Task: estimate the r²SCAN+D3(BJ) result for PbSnI6 (space group R3) (-0.8% uniaxial strain along [11-20]).
Answer: volume 42.2 Å³/atom

Task: estimate the PET-OMAD-S (machine-learned potential) result for MoO6W (space group #99).
Answer: volume 13.9 Å³/atom

Task: estimate the non-SCC DFTB (tight binding) result for O2Si (space group #63).
Answer: volume 17.9 Å³/atom
In experiments on O2Si (P3221), the volume is 12.56 Å³/atom (diffraction).

Q: What does DFT (PBE) give for C3NZr4 (space group #221)?
A: The volume is 12.8 Å³/atom.

Q: What does DFT-LDA give for Bi2Te3 (space group #166)?
A: The volume is 33.1 Å³/atom.
In experiments on it, the volume is 33.95 Å³/atom (diffraction).

Task: estimate the DFT (PBE) result for Pb3Si3Sn2 (space group #160).
Answer: volume 32.4 Å³/atom

Q: What does DFT (PBEsol) give for CSiTaTi (space group #160)?
A: The volume is 13.3 Å³/atom.

Q: What does MACE-MPA-0+D3(BJ) (machine-learned potential) give for Al3As4In (space group #6)?
A: The volume is 24.1 Å³/atom.

Q: What does PET-MAD-S 1.6 (machine-learned potential) give for Ge2MgO7Sr2 melilite (-0.5% strain applied along the [001] axis)?
A: The volume is 14.8 Å³/atom.

Q: What does DFT-LDA give for La2O3 (space group #164)?
A: The volume is 15.6 Å³/atom.
When La2O3 (Ia-3) is measured, the volume is 18.62 Å³/atom (diffraction).

Q: What does DFT (PBE) give for KNaO (space group #216) (under 20 GPa pressure)?
A: The volume is 14.0 Å³/atom.

Q: What does DFT (PBEsol) give for K2CuP (space group Cmcm)?
A: The volume is 25.4 Å³/atom.

Q: What does revPBE give for Ca2CdGe (space group #69)?
A: The volume is 26.8 Å³/atom.

Task: estimate the DFT-LDA result for R8 Si (biaxial ε_∥ = +2%, (0001) plane).
Answer: volume 18.1 Å³/atom
Measurements on unstrained Si (Fd-3m) find a volume of 20.02 Å³/atom (diffraction).

Q: What does GFN1-xTB (tight binding) give for Al3As2P (space group #156) (-1% strain applied along the [11-20] axis)?
A: The volume is 21.4 Å³/atom.

Task: estimate the CHGNet 0.3.0 (machine-learned potential) result for AlN4Sc3 (space group #65) (+2% strain applied along the [001] axis).
Answer: volume 10.8 Å³/atom

Q: What does DFT (PBEsol) give for PbTe2Zn (space group #166)?
A: The volume is 27.4 Å³/atom.

Task: estimate the PET-OMat-S+D3(BJ) (machine-learned potential) result for MgSe2Zn (space group #160).
Answer: volume 24.3 Å³/atom

Q: What does MACE-MPA-0 (machine-learned potential) give for Al2La3O9Ru (space group #123)?
A: The volume is 11.6 Å³/atom.

Q: What does MACE-MPA-0 (machine-learned potential) give for In3GaSbAs3 (space group R3m) (-0.5% biaxial strain in the (0001) plane)?
A: The volume is 29.5 Å³/atom.

Q: What does GFN1-xTB (tight binding) give for Al2PAs (space group R3m) (-1% uniaxial strain along [1-100])?
A: The volume is 21.4 Å³/atom.

Q: What does PET-OMat-S+D3(BJ) (machine-learned potential) give for AlB3Sb4 (space group #187) (remark: doubtful: it relaxed to a cell whose proportions differ from the given one's by over 8%)?
A: The volume is 20.2 Å³/atom.

Task: estimate the DFT (PBE) result for PbCdS2 (space group P3m1) (at 1 GPa).
Answer: volume 30.0 Å³/atom

Q: What does PET-OMat-S (machine-learned potential) give for HfN2Ti (space group #123) (-0.8% strain applied along the [110] axis)?
A: The volume is 10.7 Å³/atom.

Q: What does vdW-DF-cx give for Ge2TiZr (space group #187) (P3m1 symmetry prior to optimization)?
A: The volume is 18.8 Å³/atom.

Q: What does SCAN give for BGaP2 (space group #115) (under 10 GPa pressure)?
A: The volume is 14.4 Å³/atom.

Q: What does SevenNet-l3i5 (machine-learned potential) give for Mg3ZnO4 (space group I4/mmm)?
A: The volume is 9.8 Å³/atom.

Q: What does PBE+D3(BJ) give for In4P2AsSb (space group P-4m2)?
A: The volume is 28.8 Å³/atom.

Task: estimate the PET-OMAD-S (machine-learned potential) result for Co6Ge6Zr (space group #191) (biaxial ε_∥ = +1.6%, (11-20) plane).
Answer: volume 13.0 Å³/atom
In the lab, unstrained Co6Ge6Zr (P6/mmm) shows a volume of 13.32 Å³/atom (diffraction).

Task: estimate the EAM (force field) result for Pd5Ti (space group #216).
Answer: volume 16.0 Å³/atom

Q: What does PET-OMAD-S (machine-learned potential) give for B4ScTa (space group #47)?
A: The volume is 9.2 Å³/atom.

Q: What does DFT (r2SCAN) give for Fe2HfO6Sr (space group #146) (biaxial ε_∥ = +3%, (0001) plane)?
A: The volume is 12.2 Å³/atom.